DFT results

gadolinium copper germanide (GdCuGe) (P6_3/mmc) / DFT (r2SCAN) / volume per atom 19.6 Å³ per atom
tantalum iron phosphide (TaFeP) (Pnma) / DFT (LDA) / volume per atom 12.1 Å³ per atom
calcium iron iridium oxide (Ca2FeIrO6) (C2/m) / DFT (r2SCAN) / volume per atom 11.4 Å³ per atom
LaNb2VO6 (P1) / DFT (r2SCAN) / volume per atom 13.1 Å³ per atom
LiPO3 (Pbcn) / DFT (r2SCAN) / volume per atom 10.4 Å³ per atom; vs lab value: LiPO3 (P21/c): volume 11.91 Å³/atom (diffraction)
iron molybdenum oxide (Fe2MoO6) (I4/mmm) / DFT (PBE) / volume per atom 29.6 Å³ per atom
KV(SO4)2 (C2/m) / r2SCAN+U / volume per atom 13.8 Å³ per atom
CuHg2AsSe4 (Cm) / DFT (r2SCAN) / volume per atom 26.8 Å³ per atom